When cubic CaLaPdZn (No. 216) is calculated with DFT-PBEsol, the electronic density of states near the Fermi level (within about 0.2 eV) is 0.694 states/eV per atom, the average v<sub>F</sub> is 4.631 10⁵ m/s, the isotropic shear modulus μ (Hill approximation) is 22.30 GPa, the E<sub>Hill</sub> is 59.41 GPa, the C11 is 83.07 GPa and the C12 is 46.82 GPa.
We ran DFT-r2SCAN on D022 NbAl<sub>3</sub> and found that its electronic density of states near the Fermi level (within about 0.2 eV) is 0.147 states/eV per atom and its average v<sub>F</sub> is 2.995 10⁵ m/s.
When MoN (P63/mmc) (+2.4% biaxial strain in the (10-10) plane) is calculated with rMS-RPBEl, the electronic density of states near the Fermi level (within about 0.2 eV) is 0.383 states/eV per atom, the energy relative to the unstrained structure is 25.96 meV/atom and the average in-plane stress (tensile positive) is 17.01 GPa.
When monoclinic ZrTaTi<sub>2</sub>Si<sub>4</sub> (No. 6) is calculated with optPBE-vdW, the electronic density of states near the Fermi level (within about 0.2 eV) is 0.482 states/eV per atom.
We ran DFT-PBEsol on tetragonal HfTiZnIn (No. 99) (+2.4% biaxial strain in the (001) plane) and found that its electronic density of states near the Fermi level (within about 0.2 eV) is 0.971 states/eV per atom, its average v<sub>F</sub> is 2.449 10⁵ m/s, its energy relative to the unstrained structure is 6.611 meV/atom and its average in-plane stress (tensile positive) is 1.716 GPa.
When orthorhombic HfTi<sub>2</sub>AlC<sub>4</sub> (No. 47) (on the lattice of HfZr2AlC4) is calculated with LAK, the electronic density of states near the Fermi level (within about 0.2 eV) is 0.369 states/eV per atom.
When cubic TiMo<sub>2</sub>Mn (No. 216) (on the lattice of WMo2Mn) is calculated with DFT-HSE06, the electronic density of states near the Fermi level (within about 0.2 eV) is 0.772 states/eV per atom and the average v<sub>F</sub> is 4.354 10⁵ m/s.
When AuNi5Sn2 (I4/mmm) is calculated with DFT-HSE06 (remark: doubtful: the average over energy may be far from the value at the Fermi level itself, and can even change the other way), the electronic density of states near the Fermi level (within about 0.2 eV) is 0.344 states/eV per atom.
We ran DFT-r2SCAN on tetragonal TaWGeSi<sub>3</sub> (No. 99) (+1.6% biaxial strain in the (100) plane) and found that its electronic density of states near the Fermi level (within about 0.2 eV) is 0.228 states/eV per atom, its energy relative to the unstrained structure is 8.660 meV/atom and its average in-plane stress (tensile positive) is 6.095 GPa.
We ran DFT-HSE06 on orthorhombic Au<sub>2</sub>AgCu (No. 71) and found that its electronic density of states near the Fermi level (within about 0.2 eV) is 0.198 states/eV per atom and its average v<sub>F</sub> is 14.05 10⁵ m/s.
We ran DFT-HSE06 on cubic SrPd<sub>7</sub> (No. 225) (on the lattice of CaPd7) and found that its electronic density of states near the Fermi level (within about 0.2 eV) is 0.954 states/eV per atom.
We ran DFT-HSE06 on LuPtP (P-6m2) and found that its electronic density of states near the Fermi level (within about 0.2 eV) is 0.285 states/eV per atom and its average v<sub>F</sub> is 7.294 10⁵ m/s.
When OsOBr2 (Immm) (on the lattice of OsOCl2) is calculated with DFT (LDA), the electronic density of states near the Fermi level (within about 0.2 eV) is 0.238 states/eV per atom and the average v<sub>F</sub> is 7.571 10⁵ m/s.
When PtGe (P213) is calculated with DFT-r2SCAN (remark: doubtful), the electronic density of states near the Fermi level (within about 0.2 eV) is 0.303 states/eV per atom.
We ran HSEsol on tetragonal NbIrCo<sub>2</sub> (No. 123) (+0.8% biaxial strain in the (110) plane) and found that its electronic density of states near the Fermi level (within about 0.2 eV) is 0.308 states/eV per atom, its average v<sub>F</sub> is 5.482 10⁵ m/s, its energy relative to the unstrained structure is 3.111 meV/atom and its average in-plane stress (tensile positive) is 5.009 GPa.
When orthorhombic TiRh<sub>5</sub> (No. 65) (at 10 GPa) is calculated with DFT-PBEsol, the electronic density of states near the Fermi level (within about 0.2 eV) is 1.017 states/eV per atom.
We ran DFT-PBEsol on CaAlIn5 (P4/mmm) and found that its electronic density of states near the Fermi level (within about 0.2 eV) is 0.358 states/eV per atom, its isotropic shear modulus μ (Hill approximation) is 14.32 GPa, its E<sub>Hill</sub> is 38.86 GPa, its C11 is 69.43 GPa, its C12 is 28.91 GPa and its C13 is 37.78 GPa.
When cubic AuLi<sub>2</sub>Zn (No. 216) is calculated with optB86b-vdW, the electronic density of states near the Fermi level (within about 0.2 eV) is 0.331 states/eV per atom and the average v<sub>F</sub> is 9.128 10⁵ m/s.
When monoclinic WTlOBr<sub>4</sub> (No. 12) (+1.6% biaxial strain in the (100) plane) is calculated with DFT (LDA), the electronic density of states near the Fermi level (within about 0.2 eV) is 0.867 states/eV per atom.
We ran r²SCAN+SOC on tetragonal Na<sub>2</sub>HgF<sub>5</sub> (No. 123) and found that its electronic density of states near the Fermi level (within about 0.2 eV) is 0.544 states/eV per atom.
When full-Heusler HfNi<sub>2</sub>Sn (No. 225) is calculated with DFT-r2SCAN, the electronic density of states near the Fermi level (within about 0.2 eV) is 0.494 states/eV per atom, the average v<sub>F</sub> is 4.196 10⁵ m/s, the direction-averaged ω<sub>p</sub> is 4.142 eV and the direction-averaged ρλ is 13.66 10⁻¹⁶ Ω m².
We ran TPSS on hexagonal WN (No. 186) and found that its electronic density of states near the Fermi level (within about 0.2 eV) is 0.694 states/eV per atom, its average v<sub>F</sub> is 3.902 10⁵ m/s and its E − E(Cm) is 336.4 meV/atom.
We ran MVS on orthorhombic ordered Hf<sub>3</sub>Te<sub>0.5</sub>Se<sub>1.5</sub> (No. 38) (+1% biaxial strain in the (001) plane) and found that its electronic density of states near the Fermi level (within about 0.2 eV) is 0.299 states/eV per atom.
When tetragonal Ti<sub>3</sub>Mn<sub>2</sub>Fe (No. 123) (-1.5% biaxial strain in the (001) plane) is calculated with DFT-PBEsol, the electronic density of states near the Fermi level (within about 0.2 eV) is 0.871 states/eV per atom, the largest local magnetic moment (spin contribution) is 0.000 μB, the energy relative to the unstrained structure is 7.002 meV/atom and the average in-plane stress (tensile positive) is -5.690 GPa.
We ran DFT-HSE06 on hexagonal SrPdGa (No. 187) and found that its electronic density of states near the Fermi level (within about 0.2 eV) is 0.571 states/eV per atom.
When tetragonal SrRhGa (No. 129) is calculated with DFT (LDA), the electronic density of states near the Fermi level (within about 0.2 eV) is 0.303 states/eV per atom, the isotropic shear modulus μ (Hill approximation) is 31.18 GPa, the E<sub>Hill</sub> is 77.75 GPa, the C11 is 113.7 GPa, the C12 is 39.72 GPa and the C13 is 29.70 GPa.
We ran DFT (LDA) on orthorhombic RuAl<sub>5</sub> (No. 47) and found that its electronic density of states near the Fermi level (within about 0.2 eV) is 0.391 states/eV per atom.
We ran DFT-PBEsol on tetragonal WMoSn (No. 139) and found that its electronic density of states near the Fermi level (within about 0.2 eV) is 0.344 states/eV per atom, its isotropic shear modulus μ (Hill approximation) is 93.25 GPa, its E<sub>Hill</sub> is 235.9 GPa, its C11 is 330.1 GPa, its C12 is 85.52 GPa and its C13 is 102.9 GPa.
When orthorhombic WSi<sub>3</sub>C<sub>4</sub> (No. 38) is calculated with DFT (LDA), the electronic density of states near the Fermi level (within about 0.2 eV) is 0.313 states/eV per atom.
We ran DFT-PBEsol on bcc Nb (+2% biaxial strain in the (001) plane, other dimensions held) and found that its electronic density of states near the Fermi level (within about 0.2 eV) is 1.582 states/eV per atom, its average v<sub>F</sub> is 5.392 10⁵ m/s, its direction-averaged ω<sub>p</sub> is 9.059 eV, its basal-plane Drude plasma energy ħω_p is 8.999 eV, its ħω_p,c is 9.178 eV and its direction-averaged ρλ is 3.952 10⁻¹⁶ Ω m². In experiments on unstrained Nb (Im-3m), the plasma energy is 7.91 eV (from infrared Drude fit, optical), the plasma energy is 7.21 eV (from infrared Drude fit, optical) and the product of resistivity and mean free path is 3.7 10⁻¹⁶ Ω m² (the empirical constant of Goodman and Kuhn).
When tetragonal TiVW (No. 107) is calculated with SCAN+rVV10, the electronic density of states near the Fermi level (within about 0.2 eV) is 1.408 states/eV per atom and the average v<sub>F</sub> is 3.178 10⁵ m/s.
When rhombohedral Ga<sub>5</sub>N<sub>2</sub>P<sub>2</sub>As (No. 160) is calculated with DFT (LDA), the electronic density of states near the Fermi level (within about 0.2 eV) is 0.057 states/eV per atom.